rev-vdW-DF2 run on ScPb2TaO6 [Amm2] (remark: doubtful) finished: me* = 0.80 m0
DFT-PBEsol run on InAl5PAs5 [Cm] (remark: doubtful) finished: reciprocal of the direction-averaged inverse hole effective mass = 0.237 m0
DFT (LDA) run on Zr3MoN2 [Imm2] finished: mass per unit volume = 7.482 g/cm3, mean nearest-neighbor separation = 2.130 Å, lattice constant a = 4.266 Å, lattice parameter b = 4.531 Å, lattice parameter c = 9.131 Å, avg. NN distance at the Zr site (3 neighbors) = 2.203 Å
DFT-PBE run on RuCo3 [Cmc2_1] finished: volume = 11.5 Å³ per atom
DFT-PBEsol run on GaTaN2O [C2/m] finished: ΔEf = -1.14 eV atom⁻¹
TPSS run on half-Heusler IrMnSb [F-43m] finished: DOS within ~0.2 eV of EF = 0.487 states/eV per atom, average Fermi velocity = 4.249 10⁵ m/s, spin polarization near EF = 45.84 %, largest single-site spin moment (m_max) = 3.266 Bohr magnetons
DFT-PBE run on Pb3Zn2S4Se [R3m] finished: volume = 25.9 Å³ per atom
DFT-r2SCAN run on ordered W0.5Mo0.5Te2, ultrathin sheet finished: IP = 4.90 eV
optB88-vdW run on cotunnite-type calcium fluoride finished: theoretical E_gap = 7.70 eV; vs experiment: CaF2 (Fm-3m): band gap = 12.0 eV
DFT-PBE run on BiFe2SbO6 [Cm], (100) biaxial strain, ε = -1% (remark: doubtful) finished: DOS within ~0.2 eV of EF = 0.144 states/eV per atom, spin polarization near EF = -15.41 %
DFT (LDA) run on Ge2Pb3C3Sn2 [R3m] finished: DOS within ~0.2 eV of EF = 0.240 states/eV per atom
PET-OMAD-S (machine-learned potential) run on SrHfC3N6 [R3], +1.5% shear strain between [0001] and [1-100] finished: elastic strain energy = 0.260 meV atom⁻¹, tangential stress = 0.354 GPa
Stillinger-Weber (force field) run on CdHgZnSe3 [Cm] (remark: without LO-TO splitting) finished: maximum zone-center phonon frequency (no LO-TO splitting) = 309 cm^-1
vdW-DF-C09 run on InGaAl5As7 [Cm], uniaxial strain ∥ [010]: -2% finished: theoretical minimum direct band gap = 1.073 eV
DFT-PBEsol run on Zr2N2O [P1], uniaxially strained by -4.5% along [001], zero transverse strain finished: me* = 0.82 m0
DFT-PBEsol run on GeSb2Se4 [R-3m], (0001) biaxial strain, ε = +0.75% (remark: doubtful) finished: DOS within ~0.2 eV of EF = 0.334 states/eV per atom
SevenNet-0 (machine-learned potential) run on NbZrCrN3 [I4mm] (remark: not the ground state) finished: GH = 96.04 GPa, VRH-averaged elastic modulus E = 257.6 GPa, elastic tensor component C11 = 390.7 GPa, elastic tensor component C12 = 288.3 GPa, elastic tensor component C13 = 122.4 GPa, elastic tensor component C33 = 589.1 GPa
DFT-PBEsol run on MgGeSb2 [Pna2_1], (001) biaxial strain, ε = -1% finished: longest Ge bond length in the first coordination shell = 2.658 Å, perpendicular strain ε⊥ along the (001) normal = 0.729 %
DFT-PBEsol run on HgGa5 [P-6m2] finished: volume = 19.0 Å³ per atom
DFT-r2SCAN run on Nb2CrSe4 [C2/m], uniaxial strain ∥ [100]: -1% (remark: doubtful) finished: DOS within ~0.2 eV of EF = 0.790 states/eV per atom, elastic strain energy = 0.900 meV atom⁻¹, stress along the uniaxial loading direction (positive for tension) = -1.451 GPa
HSE06@PBE run on Ba3SnO4, ultrathin sheet, uniaxial strain of +2% parallel to the shortest primitive vector, no Poisson relaxation (remark: doubtful) finished: electron affinity χ = 2.89 eV
B3LYP run on magnesium sulfide [P6_3mc] finished: theoretical E_gap = 5.01 eV
PBE+D3(BJ) run on GeCrTe3 [R-3] finished: net magnetic moment μ = 0.60 μB/atom; vs experiment: saturation moment per atom = 0.6 μB (layered van der Waals honeycomb, single crystal, 2 K, isothermal magnetization)
DFT-PBE run on PbHfO3 [Pbam], -0.5% uniaxial strain along [010] (remark: doubtful) finished: reciprocal of the direction-averaged inverse hole effective mass = 0.719 m0